Calculated properties

Formula & Space group & System & Theory & Remark & Result & lab value \\
\hline
HfSnS4 & Imma & (110) surface, 5.1 Å film & PET-OMat-S (machine-learned potential) & - & surface energy σ 0.33 J/m^2 & - \\
MoNbS$_2$Se$_2$ & P3m1, #156 & neutral S on the Mo site (SMo), 24-atom cell, from the pure elements & PBE+D3(BJ) & - & formation energy E$_f$ 5.40 eV & - \\
Si$_3$C$_5$ & Cm, #8 & - & rev-vdW-DF2 & - & volume per atom 11.6 Å3/atom & - \\
ordered Mg$_{0.25}$Zn$_{0.75}$O & Amm2, #38 & neutral vacant Zn site (VZn) (site 2 of 2), 32-atom cell & r2SCAN meta-GGA & - & cell spin magnetic moment 2 Bohr magnetons; max. atomic spin moment m$_s$ 0.362 Bohr magnetons & - \\
Ag$_2$LiGe & Fm-3m, #225 & (110)-oriented surface, 9.1 Å film & DFT-LDA & - & N(E) within ~0.2 eV of E$_F$ 0.337 states/eV per atom & - \\
Pb6S5Se & C2/m & (100) surface, 19.2 Å film & DFT (PBE) & - & surface energy σ 0.36 J/m^2 & - \\
SnZrS$_4$ & I-4m2, #119 & - & HSE06@PBE & - & calculated energy band gap 1.72 eV & - \\
cubic SrTiO3 & Pm-3m & - & GW (G₀W₀@PBE) & - & calculated energy band gap 3.39 eV & band gap = 3.2 eV (powder, photoelectrochemical photocurrent spectrum) \\
MoZrS$_4$ & Pmma, #51 & Br replacing S (BrS) (next to 2 Mo and 1 Zr), 6.25% Br & PBE+D3(BJ) & - & a-axis lattice constant 11.97 angstrom; unit-cell edge length b 3.326 angstrom; lattice constant c 5.855 angstrom; average distance from the dopant site to its 3 nearest neighbors 2.674 angstrom; volumetric strain based on volume per atom 1.949 % & - \\
IrRu & R-3m, #166 & (11-20)-oriented surface, 9.5 Å film & DFT (PBEsol) & doubtful: it includes the strain energy of another functional's geometry & surface energy σ 3.41 J/m^2 & - \\
pyrite-type CdS$_2$ & - & Sb replacing S (SbS), 1 in 16 & DFT (PBEsol) & - & substitution energy 1.30 eV & - \\
PbBi & - & (001) film, about 13 Å thick & DFT (PBEsol) & - & N(E) within ~0.2 eV of E$_F$ 0.602 states/eV per atom & - \\